| Formula | Space group | System | Method | Result | measured |
|---|---|---|---|---|---|
| RuSe₂ | P4₂/mnm | - | WC | density of states within about 0.2 eV of the Fermi level 0.514 states/eV per atom | - |
| SnAu₂Cd | Fm3̄m | - | DFT (r2SCAN) | formation energy -0.04 eV/atom | - |
| InAgPtSc | F4̄3m | - | MACE-MPA-0 (machine-learned potential) | volume 18.7 Å³/atom | - |
| CuLaSc₂ | P4mm | - | DFT-PBEsol | lowest optical phonon at the zone centre (negative if imaginary) 77.99 cm⁻¹ | - |
| Hf2Ta2CN3 | Pmmm | - | DFT-PBEsol | lowest optical phonon at the zone centre (negative if imaginary) 96.11 cm⁻¹; electron-phonon coupling constant λ 0.894; electrons' mean free path at 300 K 3.994 nm | - |
| GaNbO4 | I41md | - | PET-MAD-S 1.6 (machine-learned potential) | volume 10.9 Å³/atom | GaNbO4 (C2): volume 12.59 Å³/atom (diffraction) |
| Ru₂Mo₃Cr | R3̄m | - | RPA@r2SCAN | formation energy 0.31 eV/atom | - |
| TaKAs₂ | I4̄2d | under biaxial strain of +1.6% in the (001) plane | DFT (r2SCAN) | lowest optical phonon at the zone centre (negative if imaginary) 25.61 cm⁻¹ | - |